Calculated properties

formula & symmetry & experiment & method & result \\
\hline
RbBe₂PS & I4mm & - & r2SCAN & heat of formation -0.87 eV per atom \\
Ba₂Pb(BO₃)₂ & C2/m & - & AFQMC on cohesion (with the RPA's size correction) & AFQMC atomization energy per atom 5.92 eV per atom; ratio of the correlation contribution to the total cohesive energy 33 % \\
PbBiO₂F & C2/m & - & r2SCAN & density 8.81 g cm⁻³; cohesive energy 3.99 eV per atom \\
copper germanium selenide & P1 & Cu2GeSe3 (Imm2): band gap 0.78 eV (direct) & PBEsol & calculated bandgap energy 0.00 eV \\
rhombohedral zinc indium sulfide & - & volume 22.65 Å³/atom (diffraction) & PBE & average volume per atom 24.1 Å³/atom \\
Na₅Hf₂F₁₃ (sodium hafnium fluoride) & C2/m & - & r2SCAN & shear modulus G 24.1 GPa; modulus of elasticity 63 GPa \\
BeFeO₄ (beryllium iron oxide) & I-4 & - & PBE & calculated bandgap energy 0.84 eV \\
Si4As2S11 & Amm2 & - & r2SCAN & average volume per atom 29.8 Å³/atom \\